Calculated properties

* BaIrNiAu [R3m]: HSE12+SOC volume 23.0 Å³ per atom
* Ni3Si3Ti2Zr [P3m1, #156]: HSE computed smallest direct gap 1.434 eV
* Ba3Nb2O9Sr [P-3m1, #164], biaxially strained by -2.4% in the (0001) plane: DFT-LDA volume 14.8 Å³ per atom [expt.: unstrained Ba3Nb2O9Sr (P63/mmc): volume = 16.33 Å³/atom (diffraction)]
* Au2CdSiSeS2Te [Cm]: GGA-PBEsol (remark: doubtful: it relaxed to a cell whose proportions differ from the given one's by over 8%) shear modulus (Hill average) 14.60 GPa, Young's modulus (Hill average) 39.39 GPa, highest zone-centre vibration of the computed cell 453.1 cm⁻¹, energy of mixing from Au2CdSiS3Te and Au2CdSiSe3Te in the Cm structure 3.369 meV/atom, Poisson's ratio (Hill average) 0.349, longitudinal speed of sound in a polycrystal 2.969 km/s